CuAl₂O₄ (space group Fd-3m) was studied in r²SCAN+D3(BJ), where its calculated band gap equals 0.00 eV.
BeBr₂ (space group Ibam) (-3.6% uniaxial strain parallel to [001]) was studied in GW (G₀W₀@PBE), where its calculated band gap equals 7.69 eV.
Sn₃S₄Se₂ (space group P-3m1) was studied in B3LYP, where its calculated band gap equals 1.90 eV.
Within PBE, Ni3Cu3Sn2 (space group R3m) (at 5 GPa) is found to have a calculated band gap of 0.00 eV.
Within PBE0, TiF₂Cl₂ (space group Cmmm) ((010) plane strained biaxially by -1%) is found to have a calculated band gap of 3.25 eV.
Within PBE+D3, a freestanding sheet of SnSSe (biaxial strain ε_∥ = +1.5%) is found to have a calculated band gap of 1.04 eV.
A15 V₃Pd (space group Pm-3n) was studied in LDA, where its calculated band gap equals 0.00 eV. Measurements on it find a band gap of 0 eV (A15, a metal, no gap).
Within PBE, Cu3Se2 (space group P-421m) (-1% biaxial strain in the (001) plane) is found to have a calculated band gap of 0.00 eV.
In2TeSe (space group R3m) was studied in optB86b-vdW (remark: doubtful: the gap is so narrow that the bands may be crossed or inverted), where its calculated band gap equals 0.08 eV.
Cs₂Tl₂I₃Cl₃ (space group R3m) ((0001) plane strained biaxially by -0.5%) was studied in HSE06@PBE, where its calculated band gap equals 1.03 eV.
LiInTe2 (space group P4/mmm) was studied in r2SCAN, where its calculated band gap equals 0.00 eV. Experimentally, LiInTe2 (chalcopyrite, I-42d) has a band gap of 1.46 eV.
LaScO₃ (space group P3m1) was studied in rSCAN, where its calculated band gap equals 3.95 eV. As measured, LaScO3 (Pnma) has a band gap of 6.0 eV (onset of optical conductivity).